Calculated properties

1. GeC (No. 194), starting model isostructural with NiAs: r2SCAN meta-GGA D(E) averaged from about 0.2 eV below to about 0.2 eV above E_F 0.222 states/eV per atom, mean carrier speed at the Fermi energy 6.817 10⁵ m/s
2. MnSe (No. 194): DFT-LDA formation energy -0.2 eV atom⁻¹ [measured: MnSe (cubic, Fm-3m): formation enthalpy = -149 kJ/mol (298 K)]
3. ordered ZnTe₀.₂₅Se₀.₇₅ (No. 215), under 4 GPa pressure: PBEsol+D3 m_h* (harmonic average over directions) 0.205 mₑ
4. LaInNi₂O₆ (No. 146): DFT (PBEsol) total magnetic moment per atom 0.1 μ_B/atom
5. Sr₃BAsO₃ (No. 194), lattice parameters set to Ba₃BAsO₃ values: DFT (PBE) average nearest-neighbor distance ⟨d_NN⟩ 2.152 Å, avg. 1NN shell distance (Sr site) 2.721 Å
6. Pt₂PAsSe₆ (No. 8), lattice parameters set to Ni₂PAsSe₆ values: DFT (PBE) D(E) averaged from about 0.2 eV below to about 0.2 eV above E_F 0.512 states/eV per atom
7. ordered CuGaS₁.₅Se₀.₅ (No. 1), 50% unlike-species pairs, C2 ordering: DFT (PBEsol) unit-cell edge length a 5.346 Å, unit-cell edge length b 5.362 Å, c-axis length 6.514 Å, density 4.816 g/cm³, average nearest-neighbor distance ⟨d_NN⟩ 2.289 Å
8. ordered Sc₀.₅In₀.₅N (No. 123): RPBE (remark: doubtful) m_h* (harmonic average over directions) 0.542 mₑ
9. bcc Tl: DFT (PBE) D(E) averaged from about 0.2 eV below to about 0.2 eV above E_F 0.497 states/eV per atom, mean carrier speed at the Fermi energy 11.70 10⁵ m/s, isotropically averaged Drude plasma energy 7.965 eV, direction-averaged resistivity scaling figure of merit (ρ_0λ) 9.959 10⁻¹⁶ Ω m²
10. Y₂O₂Se (No. 164), uniaxial strain ε = +2% along [0001]: LAK m_h* (harmonic average over directions) 0.693 mₑ, E_strain 3.406 meV/atom, longitudinal stress in uniaxial tension (+) or compression (−) 3.156 GPa
11. LiBiV4O12 (P-1), at 10 GPa: LAK (remark: doubtful) electron effective mass m* 2.58 mₑ
12. Mg₆As₃Bi (No. 166), +0.75% (0001) biaxial strain: rSCAN D(E) averaged from about 0.2 eV below to about 0.2 eV above E_F 0.094 states/eV per atom
13. CaHfPt₂ (No. 38): vdW-DF-C09 mean atomic volume 19 Å^3/atom
14. TaMoS₄ (No. 187): rSCAN D(E) averaged from about 0.2 eV below to about 0.2 eV above E_F 0.382 states/eV per atom
15. FeZnO₂ (No. 187): DFT-LDA (remark: not the ground state) total magnetic moment per atom 1.0 μ_B/atom
16. InSe (No. 58): DFT (PBE) Debye characteristic temperature from elastic data 168.4 K [measured: InSe (hexagonal): Debye temperature = 190 K]
17. SrRuO3 (Pnma): DFT (PBEsol) mean atomic volume 12 Å^3/atom [measured: volume = 12.08 Å³/atom (diffraction)]
18. Si (C2/m): DFT (PBEsol) unit-cell edge length a 13.82 Å, unit-cell edge length b 3.846 Å, c-axis length 6.333 Å, density 2.232 g/cm³, average nearest-neighbor distance ⟨d_NN⟩ 2.339 Å, interaxial angle β in the conventional cell 96.75 degrees [measured: Si (Fd-3m): density = 2329 kg/m³ (293 K)]
19. Sn₃Si₄C₅Ge₂ (No. 8), -2.4% (001) biaxial strain: DFT (PBEsol) mean atomic volume 15 Å^3/atom
20. Cd₃B₂Ge₃C₂ (No. 187), under 3 GPa pressure: r2SCAN meta-GGA unit-cell edge length a 3.576 Å, c-axis length 13.69 Å, density 6.580 g/cm³, average nearest-neighbor distance ⟨d_NN⟩ 2.181 Å
21. half-Heusler TaFeSb (No. 216), uniaxial strain ε = +3% along [110]: GW (G0W0@PBE) calculated E_g 0.5 eV [measured: unstrained TaFeSb (F-43m): band gap = 0.53 eV (room-temperature FTIR reflectance)]
22. half-Heusler ThPtSn: DFT (PBEsol) mean atomic volume 25 Å^3/atom
23. NaGe₃ (No. 221): DFT (PBEsol) (remark: doubtful: the k-mesh, or the interpolation on it, may be too coarse) D(E) averaged from about 0.2 eV below to about 0.2 eV above E_F 0.377 states/eV per atom
24. CdAs₂O₆ (No. 162): DFT (PBEsol) mean atomic volume 11 Å^3/atom [measured: volume = 10.91 Å³/atom (293 K, diffraction)]